{"formula": "beta-InSe", "case": "2D form, 1L", "xc": "HSE06@PBE", "calculated smallest direct gap [eV]": 2.397, "measured": "bulk InSe (P63/mmc): band gap 1.34 eV (single crystal, 17 K, optical absorption edge)"}
{"formula": "zinc blende Sn₀.₅Ge₀.₅", "case": "(110) surface, 4.3 Å thick hydrogen-passivated film", "xc": "HSE", "calculated smallest direct gap [eV]": 2.580}
{"formula": "MgGeN₂", "sg": "R3m, rhombohedral", "case": "(112̄0) surface, t_film = 6.4 Å", "xc": "HSE06@PBE", "calculated smallest direct gap [eV]": 2.167, "measured": "MgGeN2 (Pna21): band gap 4.28 eV (film, optical transmittance)"}
{"formula": "CdInAlO4", "sg": "R3m", "case": "(11-20) surface, 6.6 Å film", "xc": "GGA-PBEsol", "calculated smallest direct gap [eV]": 1.442}
{"formula": "brookite TiO2", "sg": "Pbca", "case": "(010) surface, 9.3 Å film", "xc": "GGA-PBEsol", "calculated smallest direct gap [eV]": 2.586, "measured": "bulk TiO2 (brookite, Pbca): band gap 3.0 eV"}
{"formula": "ZnSnSSe", "sg": "R3m, rhombohedral", "case": "2D form, 2 layers thick", "xc": "rev-vdW-DF2", "calculated smallest direct gap [eV]": 1.455}
{"formula": "ordered In₀.₅Al₀.₅N", "sg": "P3m1, trigonal", "case": "(112̄0) surface, t_film = 5.0 Å", "xc": "HSE06@PBE", "calculated smallest direct gap [eV]": 1.793, "measured": "In0.5Al0.5N (alloy, wurtzite, P63mc): optical gap 2.56 eV (film, sputtered on sapphire, degenerate n-type 10^20-10^21 cm-3, Burstein-Moss shifted)"}
{"formula": "InSc₂N₃", "sg": "Immm, orthorhombic", "case": "(001) surface, t_film = 19.2 Å", "xc": "GGA-PBEsol", "calculated smallest direct gap [eV]": 0.422}
{"formula": "ordered AlP₀.₅As₀.₅", "sg": "P3m1, trigonal", "xc": "HSEsol", "calculated smallest direct gap [eV]": 2.572}
{"formula": "Lu₄S₅O", "sg": "C2, monoclinic", "case": "(100) surface, t_film = 9.8 Å", "xc": "r²SCAN", "calculated smallest direct gap [eV]": 3.159}
{"formula": "hexagonal diamond (C)", "case": "(101̄1) surface, 8.7 Å thick hydrogen-passivated film", "xc": "optB88-vdW", "remark": "doubtful", "calculated smallest direct gap [eV]": 3.970, "measured": "bulk C (diamond, Fd-3m): smallest direct gap 7.3 eV (Γ25'v to Γ15c)"}
{"formula": "AlYO₃", "sg": "R3̄c, rhombohedral", "case": "(112̄0) surface, t_film = 5.3 Å", "xc": "GGA-PBE", "calculated smallest direct gap [eV]": 4.061}